formula & space group & case & experiment & theory & remark & highest Γ-point phonon frequency [cm⁻¹] \\
\hline
lithium magnesium nitride (LiMgN) & Pnma, orthorhombic & -3% isotropic strain within the (100) plane & - & PBEsol & without LO-TO splitting & 652 \\
zinc silicon nitride (ZnSiN2) & P3m1, trigonal & +1.2% isotropic strain within the (0001) plane & - & PBEsol & without LO-TO splitting & 986 \\
SiGe & Pmma & -1.2% biaxial strain in the (100) plane & Si0.5Ge0.5 (diamond-type random alloy, Fd-3m): highest zone-centre phonon = 490 cm⁻¹ (film, 300 K, Raman scattering) & PBE & without LO-TO splitting & 474 \\
purple plague (AuAl2) & Fm-3m, cubic & +0.5% uniaxial deformation along [111] & - & r2SCAN & without LO-TO splitting & 263 \\